| Crystal | Space group | Method | Average volume per atom [Å³/atom] | experimental value |
|---|---|---|---|---|
| Li2In2GeSe6 | Cc | r2SCAN+rVV10 | 25.8 | volume = 25.68 Å³/atom (296 K, diffraction) |
| pseudo-hollandite TlCr5Se8 | - | vdW-DF-cx | 19.9 | volume = 20.76 Å³/atom (diffraction) |